Na2CdSnS4 [C2], on the r2SCAN+rVV10 structure; HLE17; calculated band gap: 2.58 eV
AgTaO3 [R3c], on the r2SCAN structure; G0W0@PBE; calculated band gap: 3.49 eV
spinel ZnFe2O4; r²SCAN+U (remark: the highest polar mode's); TO phonon at Γ: 523 cm⁻¹
Mg2GeSe4 [Pnma]; PBE+D3; lattice constant a: 13.367 Å; lattice constant b: 7.778 Å; lattice constant c: 6.316 Å
CoP [Pnma]; vdW-DF3-opt2; elastic constant C33: 328 GPa; elastic constant C44: 117 GPa; elastic constant C66: 121 GPa
Er [P63/mmc]; r²SCANh; bulk modulus: 45 GPa; vs experiment: bulk modulus = 46.4 GPa (hexagonal, single crystal, 173 K, adiabatic, from single-crystal elastic constants, Voigt average)
hcp Tb; DFT (LDA) (remark: 4f moments left out); magnetic moment: 0.00 μB per atom; vs experiment: saturation moment per atom = 9.33 μB
Ni2TiIn [Fm-3m]; vdW-DF-cx; volume: 13.8 Å³ per atom
PdCrO2 delafossite; r²SCAN+U; bulk modulus: 189 GPa
orthorhombic SiP [Cmc21]; r²SCAN+D4; volume: 20.8 Å³ per atom; vs experiment: volume = 20.64 Å³/atom (293 K, diffraction)
Tl4CdI6 [P4/mnc]; rev-vdW-DF2; volume: 37.0 Å³ per atom; vs experiment: volume = 37.12 Å³/atom (diffraction)
Tm2CdS4 [Fd-3m]; r²SCAN0; volume: 24.4 Å³ per atom
PbHfO3 [Pbam]; revPBE+D3; elastic constant C33: 247 GPa; elastic constant C44: 71.3 GPa; elastic constant C66: 79.5 GPa
Ba2CuTeO6 [C2/m]; BLYP (remark: it relaxed far from the starting structure; in its own antiferromagnetic order); magnetic moment: 0.00 μB per atom
Sr3Ga3TaSi2O14 [P321]; B3LYP; volume: 13.6 Å³ per atom; vs experiment: volume = 13.15 Å³/atom (diffraction)
orthorhombic CaGeO3 perovskite, on the r2SCAN structure; AFQMC, under hydrostatic pressure (remark: in a supercell of 20 atoms, carried to the infinite crystal by the RPA); bulk modulus: 207 GPa; vs experiment: bulk modulus = 198 GPa (perovskite)
CeRu2Si2 [I4/mmm]; r²SCAN+rVV10; volume: 17.0 Å³ per atom; vs experiment: volume = 17.15 Å³/atom (diffraction)
LiSrBO3 [P21/c]; PBE+D3; formation energy: -2.73 eV per atom
zinc-blende InSb [F-43m]; optB86b-vdW; TO phonon at Γ: 170 cm⁻¹; vs experiment: zone-centre TO phonon = 185 cm⁻¹ (zincblende, k = 0)
B20 ReSi; BLYP; formation energy: -0.04 eV per atom; vs experiment: formation enthalpy = -10.2 kcal/mol (cubic)
Li2GeO3 [Cmc21]; r²SCANh; lattice constant a: 9.563 Å; lattice constant b: 5.435 Å; lattice constant c: 4.835 Å; vs experiment: a = 9.634, b = 5.481, c = 4.843 Å (diffraction, on the paper's own axes)
PbAlO(BO3) [Pnma]; RPBE; isotropic shear modulus: 40.7 GPa; isotropic Young's modulus: 101 GPa; isotropic Poisson's ratio: 0.236; elastic constant C11: 62.4 GPa; elastic constant C12: 26.5 GPa; elastic constant C13: 59.0 GPa
bcc Cr; MS2; elastic constant C33: 396 GPa; elastic constant C44: 126 GPa; elastic constant C66: 126 GPa; vs experiment: C44 = 99 GPa (bcc, 298 K)
Ag2CrO4 [Pnma], on the r2SCAN structure; DD-RSH-CAM with spin-orbit coupling; calculated least direct gap: 3.41 eV
BaCuSeF [P4/nmm]; B3LYP; calculated least direct gap: 2.79 eV; vs experiment: band gap = 3.0 eV (298 K, bulk sample, undoped)
schreibersite (Fe3P); r²SCAN+D4; formation energy: -0.29 eV per atom; vs experiment: formation enthalpy = -39 kcal/mol (298 K)
RbCuZrS3 [Cmcm]; revTPSS; lattice constant a: 3.745 Å; lattice constant b: 14.874 Å; lattice constant c: 9.749 Å; vs experiment: a = 3.76 Å (single crystal, 293 K, single-crystal X-ray diffraction, on the paper's own axes)
orthorhombic CsPbBr3 [Pnma]; DFT (PBEsol); static dielectric constant: 18.7; vs experiment: static permittivity = 20.5 (MHz dielectric measurement)
Rb(H2SeO3)(HSeO3) [P212121], on the r2SCAN structure; G0W0 and the Bethe-Salpeter equation, for the lowest exciton, which may be dark or indirect; calculated optical gap: 5.38 eV; vs experiment: optical gap = 4.84 eV (single crystal, 293 K, optical absorption edge)
UAl3 [Pm-3m]; DFT (r2SCAN); cohesive energy: 4.38 eV per atom
spinel CdCr2O4; revTPSS; formation energy: -1.78 eV per atom
trigonal Se [P3221]; r²SCAN+rVV10; volume: 26.8 Å³ per atom; vs experiment: volume = 27.26 Å³/atom (diffraction)